Calculated properties

Cu8Ni4Y in I4/mmm, (001) slab, without spin polarization by DFT-r2SCAN => work function 4.3 eV
ScS2 in C2/m by DFT-r2SCAN => density 2.83 g/cm³, signed distance to the hull of all other phases (positive above) 74 meV per atom, cohesion energy 5.05 eV per atom
Zn2WO4 in C2/c, (22-1) surface by DFT-r2SCAN => surface energy per unit area 0.4 J/m2
ZnNi5Fe4 in Pmmm by r2SCAN+DMFT at 600 K with a fixed double counting => relative resistivity variation (assumed scattering rate 1/τ → 0.1/τ) 5 %, thermoelectric power factor S²σ of the paramagnetic phase at 600 K from DMFT 0.0 μW/(cm K²), κ_el (DMFT, PM phase, T = 600 K) 15.3 W/mK
GaCo4Mn3 in I4/mmm, (114) slab by DFT-r2SCAN => work function 4.5 eV
GeV3O9 in P4212 by r2SCAN+U => shear modulus of elasticity 28 GPa, E 64 GPa
ScY2N3 in P-3m1 by Boltzmann equation in r2SCAN+rVV10 => off-diagonal share of the lattice thermal conductivity at room temperature from r2SCAN Boltzmann transport 3.00 %, ratio of maximum to minimum directional lattice thermal conductivity at room temperature from the Boltzmann transport equation with the r2SCAN functional 1.07, minimum principal component of κ_ph(300 K) from the BTE at the r²SCAN level 12.79 W/mK, mean fractional phonon linewidth at room temperature from r²SCAN Boltzmann transport calculations 1.90 %, lattice thermal conductivity (κ_xx + κ_yy + κ_zz)/3 at room temperature (r2SCAN, BTE) 13.35 W/mK
β-iron disilicide by Boltzmann equation in the hybrid HSE06 => coherence fraction κ_C/κ_L at room temperature (HSE06, BTE) 2.62 %, κ_L,max/κ_L,min at room temperature (HSE06, BTE) 1.05, phonon thermal conductivity κ_ph in the direction where it is lowest, from the Boltzmann equation with HSE06 at room temperature 28.44 W/mK, average phonon linewidth as a percentage of frequency at room temperature from a BTE calculation at the HSE06 level 0.33 %, κ_l,avg (HSE06, T = 300 K) 29.03 W/mK [experiment: thermal conductivity = 12 W/(m K) (ceramic, 293 K)]
Cu2AgAsS4 in Pmn21 by DFT-HSE06 => theoretical min. direct gap 1.55 eV, theoretical energy gap including spin-orbit interaction 1.54 eV, density 4.59 g/cm³, signed distance to the hull of all other phases (positive above) -1 meV per atom
NbZr3C4 in R-3m by linear response in PBEsol => electron-phonon mass enhancement parameter λ 0.50
OsSm2LiO6 in P21/c by Boltzmann equation in the hybrid HSE06 => coherence fraction κ_C/κ_L at room temperature (HSE06, BTE) 11.49 %, average phonon linewidth as a percentage of frequency at room temperature from a BTE calculation at the HSE06 level 3.65 %
CoLaSi3 in I4mm by DFT-r2SCAN => bulk elastic modulus 120 GPa
B20 RhSi in P213 by DFT-r2SCAN => volume per atom 13 Å³ per atom [experiment: RhSi (P21/c): volume = 13.04 Å³/atom (diffraction)]
TaAgCa2O6 in P21/m by DFT-HSE06 => theoretical min. direct gap 1.87 eV
Ge2TeSe in R-3m by DFT-r2SCAN => shear modulus of elasticity 47 GPa, E 110 GPa
WBe4O7 in F-43m by DFT-r2SCAN => max. principal κ_L (300 K, BTE, r2SCAN) 41.99 W/mK
CuHg2AlTe4 in Pmn21 by DFT-HSE06 => theoretical band-gap energy 0.9 eV
LiCaSb in Pnma by DFT-HSE06 => phonon thermal conductivity along a at room temperature from the BTE with HSE06 force constants 4.06 W/mK, BTE-calculated LTC along the b axis at room temperature using HSE06 4.24 W/mK, HSE06 lattice thermal conductivity κ_lat in the c direction at room temperature from the phonon Boltzmann equation 2.77 W/mK, mean free path above which phonons carry half of the heat at room temperature (Boltzmann transport, HSE06) 29.0 nm, isotropic average of κ_l at room temperature in the absence of isotopic disorder (HSE06 Boltzmann transport calculation) 3.74 W/mK, HSE06-BTE ratio of four-phonon to total scattering for heat-conducting modes at room temperature 9.0 %
CoCaF6 in R-3 by r2SCAN+U (remark: the magnetic order is undecided) => magnetic moment per atom 0.1 μB/atom
GaNiY2Ge5 in Amm2 by DFT-r2SCAN => magnetic moment per atom 0.0 μB/atom
Al2(C8H22N2)(PO4)2F2 in P-1 by r2SCAN+D4 => formation enthalpy -1.0 eV per atom
NaSbI4 in C2/m by DFT-HSE06 => theoretical band-gap energy 2.0 eV
Bi3PbIn4 in I4/mcm, (110) slab by r2SCAN+rVV10 => surface energy per unit area 0.6 J/m2
SnHg2Se4 in I-4 by DFT-HSE06 => electron Fermi-surface complexity factor calculated with the HSE06 hybrid functional 0.9, smallest principal electron effective mass (HSE06) 0.10 m₀, effective mass m* of electrons along the axis of largest mass from the HSE06 hybrid functional 0.12 m₀, HSE06 minimum direct CB1–CB2 splitting near the CBM 1.96 eV, assured electron complexity factor (HSE06) 0.9, assured conduction-band density of states effective mass at the HSE06 level 0.10 m₀
BeIn2O4 in Pnma by DFT-r2SCAN => volume per atom 12 Å³ per atom
NiZnGe2O6 in C2/c by r2SCAN+U => maximum local magnetic moment 1.71 μ_B, volume magnetization μ_0M 0.00 T, magnetic energy difference ΔE = E_other − E_FM (lowest-energy other order) -2 meV per magnetic atom
Sr3Sb2Te2S4 in R-3m by r2SCAN+rVV10 => theoretical band-gap energy 1.0 eV
Ga4ZnAs4S in R3m by DFT-r2SCAN => shear modulus of elasticity 45 GPa, E 112 GPa
X2-scandium oxyorthosilicate by r2SCAN0 => total (electronic + ionic) dielectric constant 12
Ti4N5 in I4/m, compare: mixture by RPBE => GGA-RPBE energy gap 0.00 eV
Bi2Al4O9 in Pbam, (010) surface by DFT-r2SCAN => ionization energy 5.9 eV
monoclinic hafnium molybdate in C2/c by TASK => theoretical TASK band gap indirectness (E_dir − E_g) 0.07 eV